Calculated properties

* TiZn3Si (P4/nmm, No. 129): DFT-r2SCAN heat of formation -0.22 eV per atom
* Si15C12N4 (I-43m, No. 217): DFT-HSE06 computed bandgap 2.83 eV
* Nd3NiGa10 (Pmmm, No. 47): DFT-r2SCAN heat of formation -0.64 eV per atom
* CsPrS2 (R-3m, No. 166): DFT-HSE06 (remark: 4f levels left out) computed minimum vertical gap between the valence and conduction bands 3.39 eV, computed electronic band gap Eg with SOC included 2.95 eV
* HgIn4Te3 (P2/c): r²SCAN with the coupling to phonons electronic heat capacity coefficient γel (r2SCAN functional) 10.36 mJ/(mol K²)
* Au2SbAsTe2 (P21/c): DFT-r2SCAN heat of formation -0.10 eV per atom
* SrIn2P2 (P6_3/mmc, No. 194): DFT-HSE06 computed minimum vertical gap between the valence and conduction bands 1.02 eV
* β-YF3: DFT-r2SCAN electronic contribution to the dielectric constant from r2SCAN 2.57; vs lab value: electronic permittivity = 2.453 (along c, 295 K, polarized infrared reflectance)
* layered perovskite Ca2Nb2O7 (P2_1, No. 4): r²SCAN, of the electrons alone, at long wavelengths linear birefringence 0.119, optical index n 2.113; vs lab value: refractive index = 2.17 (single crystal, greatest principal value)
* ordered Cd0.5Zn0.5P2 (Cc, No. 9), (001) surface plane: DFT-r2SCAN E_surf 0.47 J m-2
* Mo3Te3I (R-3, No. 148): DFT-r2SCAN density 6.97 g/cm³, energy above the lowest-energy combination of other phases -6 meV per atom, E_coh 3.90 eV per atom, total DOS at the Fermi energy 0.41 per eV per atom
* α-ThSi2-type SrSi2: DFT-r2SCAN bulk modulus B0 58 GPa; vs lab value: SrSi2 (SrSi2 type, P4332): bulk modulus = 50.3 GPa
* MoO3-II: the Bethe-Salpeter equation (on r²SCAN's bands) lowest singlet exciton binding energy from the Bethe–Salpeter equation 0.976 eV, exciton singlet–triplet splitting 247.7 meV, lowest bright exciton oscillator strength for optimally polarised light 0.4 per nm³, first bright exciton's total oscillator strength 0.14 per nm³, energy spacing from the lowest singlet exciton (S1) to the first nondark one 0.000 meV, energy offset ΔE of the lowest optically bright exciton from the lowest singlet state 0.000 meV
* LaB (Cmcm, No. 63): r²SCAN+rVV10 total magnetic moment per atom 0.00 μB/atom
* Ag2ScInTe4 (I-42m, No. 121): r²SCAN+rVV10 density 5.51 g/cm³, energy above the lowest-energy combination of other phases 107 meV per atom, E_coh 3.42 eV per atom
* MnMoO4 (I4_1/a, No. 88): a learned potential, harmonic, on a structure that the potential relaxed and DFT didn't minimum optical mode frequency at Γ from a machine-learning force field (MLFF, imaginary modes negative) 118 1/cm, ω_max(Γ) (MLIP, no LO-TO splitting) 870 1/cm, MLIP-predicted frequency of the softest cell-doubling mode (negative for an unstable mode) 46 1/cm, MLIP minimum phonon frequency ω_min (negative if imaginary, otherwise 0) 0 1/cm, maximum phonon frequency (machine-learning potential) 902 1/cm, mean phonon frequency ⟨ω⟩ (MLIP) 362 1/cm; vs lab value: MnMoO4 (C2/m): highest zone-centre phonon = 944 cm⁻¹ (powder, Raman spectroscopy)